First-principles data

YI3 (space group R-3) by MACE-MPA-0+D3(BJ) (machine-learned potential) -> energy of formation -1.78 eV/atom; vs measured: formation enthalpy = -143.2 kcal/mol, or -1.552 eV/atom (298 K)
Mg2NiS3O (space group Amm2) by r2SCAN meta-GGA -> energy of formation -1.22 eV/atom
orthorhombic Ti2Ca2S5O (space group Fmm2, orthorhombic) by DFT (PBEsol) -> energy of formation -1.82 eV/atom
tetragonal MoTiC (space group I41md, tetragonal) by PET-OMat-S (machine-learned potential) -> energy of formation -0.42 eV/atom
orthorhombic Pb3SnSe2Te2 (space group Fmm2, orthorhombic) by r²SCAN+rVV10+SOC -> energy of formation -0.42 eV/atom
tetragonal AuNb2 (space group I4/mcm, tetragonal) by MACE-MPA-0 (machine-learned potential) -> energy of formation 0.10 eV/atom
triclinic WTa (space group P-1, triclinic) by HSE06 hybrid DFT (remark: doubtful: it includes the strain energy of another functional's geometry) -> energy of formation -0.07 eV/atom
tetragonal Ru4NbY3 (space group P4/mmm, tetragonal) by PET-OMat-S (machine-learned potential) -> energy of formation -0.29 eV/atom
SrCa2Zn9 (space group R-3m) by DFT (PBEsol) -> energy of formation -0.25 eV/atom
triclinic Sn2Pd2Te7Se (space group P1, triclinic) by PET-MAD-S 1.6 (machine-learned potential) -> energy of formation -0.18 eV/atom
alpha-RuI3 (space group R-3, rhombohedral), sheet, 1L nanosheet by r²SCAN+rVV10+SOC (remark: doubtful: it includes the strain energy of another functional's geometry) -> energy of formation -0.35 eV/atom
monoclinic Mo2NbS2Se4 (space group Cm, monoclinic), sheet, 1L nanosheet by MACE-MPA-0 (machine-learned potential) (remark: doubtful: it includes the strain energy of another functional's geometry) -> energy of formation -0.79 eV/atom
monoclinic SrSbO2Cl (space group P21/m, monoclinic) by HSE06 hybrid DFT -> energy of formation -2.13 eV/atom
monoclinic In2Ba3As2P2 (space group Cm, monoclinic) by DFT (PBEsol) -> energy of formation -0.81 eV/atom
triclinic PdNiNb4S8 (space group P-1, triclinic) by r2SCAN meta-GGA -> energy of formation -1.04 eV/atom
orthorhombic CuPt5 (space group Cmmm, orthorhombic) by r2SCAN meta-GGA -> energy of formation -0.10 eV/atom
orthorhombic VCl2I (space group Cmcm, orthorhombic) by r²SCAN+rVV10 -> energy of formation -1.42 eV/atom
tetragonal Cu2La2CaO6 (space group I4/mmm, tetragonal) by MACE-MPA-0 (machine-learned potential) -> energy of formation -2.44 eV/atom
monoclinic Hg6CdSeTeS5 (space group Cm, monoclinic) by r2SCAN meta-GGA -> energy of formation -0.29 eV/atom
CsCl-type ZnSc by r²SCAN+D3(BJ)-ATM -> energy of formation -0.43 eV/atom; vs measured: formation enthalpy = -83 kJ/mol (298 K, high-temperature direct synthesis calorimetry)
trigonal CoAgK2H6 (space group P-3m1, trigonal) by DFT (PBEsol) -> energy of formation -0.22 eV/atom
orthorhombic Au3Ba6AsP2 (space group Immm, orthorhombic) by rSCAN (remark: doubtful: it includes the strain energy of another functional's geometry) -> energy of formation -1.06 eV/atom
Ga7AlTe3Se5 (space group P3m1) by rVV10 -> energy of formation -0.47 eV/atom
Co2NiPd2Si10 (space group Immm) by revTPSS (remark: doubtful: it includes the strain energy of another functional's geometry) -> energy of formation -0.41 eV/atom
orthorhombic Au2CuRuLa4 (space group Pmm2, orthorhombic) by DFT (PBEsol) -> energy of formation -0.47 eV/atom
tetragonal Sn2Ag2La (space group P4/nmm, tetragonal) by DFT (PBEsol) -> energy of formation -0.47 eV/atom
rhombohedral In2Te3 (space group R-3c, rhombohedral) by DFT (PBEsol) -> energy of formation -0.20 eV/atom; vs measured: In2Te3 (F-43m): formation enthalpy = -47 kcal/mol (298 K)
cubic GaCoMnNb (space group F-43m, cubic) by HSE06 hybrid DFT (remark: doubtful: it includes the strain energy of another functional's geometry) -> energy of formation 0.14 eV/atom
FeCoNi5Pt (space group Immm) by rVV10 (remark: doubtful: it includes the strain energy of another functional's geometry) -> energy of formation -0.03 eV/atom
orthorhombic AlIn4P3Sb2 (space group Imm2, orthorhombic) by DFT (PBEsol) -> energy of formation -0.15 eV/atom
monoclinic La3NTe3 (space group C2/m, monoclinic) by HSE06 hybrid DFT -> energy of formation -1.83 eV/atom
monoclinic Mo3HfS4Te2Se2 (space group Cm, monoclinic) by DFT (PBEsol) -> energy of formation -0.77 eV/atom